Task: estimate the GGA-PBEsol result for Sc2MnZn [Cmmm] (spins 120° spiral).
Answer: DOS within ~0.4 eV of E$_{F}$ 1.262 states/eV per atom, largest on-site spin moment 1.312 Bohr magnetons and energy relative to the ferromagnetically initialized state 72.34 meV per Mn atom

Task: estimate the r²SCAN result for ordered NiIrGe$_{0.5}$Si$_{0.5}$ [No. 123].
Answer: DOS within ~0.4 eV of E$_{F}$ 0.618 states/eV per atom

Q: What does LDA give for Au$_{4}$V [No. 12]?
A: The DOS within ~0.4 eV of E$_{F}$ is 0.795 states/eV per atom and the largest on-site spin moment is 2.082 Bohr magnetons.
In experiments on Au4V (I4/m), the ordered moment is 1 μB (for V, pulsed-field magnetization).

Task: estimate the BLYP result for Bi$_{2}$Pd$_{3}$Se$_{2}$ [No. 12].
Answer: DOS within ~0.4 eV of E$_{F}$ 0.334 states/eV per atom

Q: What does r²SCAN give for ordered Ag$_{2}$Zn$_{0.5}$Cd$_{0.5}$O$_{4}$ [No. 216] (on the lattice of Cu4ZnCdO8) (remark: doubtful: the cells may be in different spin or electronic states, so their differences needn't come from the stated change)?
A: The DOS within ~0.4 eV of E$_{F}$ is 0.881 states/eV per atom.

Q: What does HISS give for Ni12AlP3 [P4/mmm] (-0.8% biaxial strain in the (100) plane)?
A: The DOS within ~0.4 eV of E$_{F}$ is 0.346 states/eV per atom, the E$_{strain}$ is 1.428 meV atom⁻¹ and the mean biaxial stress (tension positive) is -2.791 GPa.

Q: What does r²SCAN give for In$_{3}$PtLaMg [No. 51] (-4.5% biaxial strain in the (001) plane, other dimensions held)?
A: The DOS within ~0.4 eV of E$_{F}$ is 0.308 states/eV per atom, the E$_{strain}$ is 64.56 meV atom⁻¹ and the mean biaxial stress (tension positive) is -11.06 GPa.

Task: estimate the LDA result for ordered Hf$_{0.75}$Zr$_{0.25}$Se$_{0.75}$Te$_{1.25}$ [No. 156].
Answer: DOS within ~0.4 eV of E$_{F}$ 0.265 states/eV per atom

Q: What does GGA-PBEsol give for HfZrV6Ge4 [Amm2]?
A: The DOS within ~0.4 eV of E$_{F}$ is 0.571 states/eV per atom.

Task: estimate the GGA-PBEsol result for ZnMn$_{8}$Ta$_{3}$ [No. 156].
Answer: DOS within ~0.4 eV of E$_{F}$ 1.147 states/eV per atom, DOS spin polarization near E$_{F}$ 1.19 % and largest on-site spin moment 0.540 Bohr magnetons

Q: What does LDA give for InB$_{2}$P$_{3}$ [No. 176]?
A: The DOS within ~0.4 eV of E$_{F}$ is 0.154 states/eV per atom.

Task: estimate the rVV10 result for W$_{3}$NbS$_{4}$Se$_{4}$ [No. 44].
Answer: DOS within ~0.4 eV of E$_{F}$ 0.341 states/eV per atom

Task: estimate the r²SCAN result for CeAsSb [P4/nmm] (on the lattice of UAsSb) (remark: doubtful: the average over energy may be far from the value at the Fermi level itself, and can even change the other way).
Answer: DOS within ~0.4 eV of E$_{F}$ 1.503 states/eV per atom

Task: estimate the vdW-DF-cx result for WTa$_{2}$N$_{3}$ [No. 143] (-4.5% biaxial strain in the (0001) plane).
Answer: DOS within ~0.4 eV of E$_{F}$ 0.387 states/eV per atom

Q: What does vdW-DF-cx give for Zr3Ta4C7 [R3m]?
A: The DOS within ~0.4 eV of E$_{F}$ is 0.282 states/eV per atom.

Q: What does MVS give for Ti$_{2}$Si$_{2}$O$_{7}$ [No. 12]?
A: The DOS within ~0.4 eV of E$_{F}$ is 0.367 states/eV per atom, the DOS spin polarization near E$_{F}$ is 94.12 % and the largest on-site spin moment is 0.865 Bohr magnetons.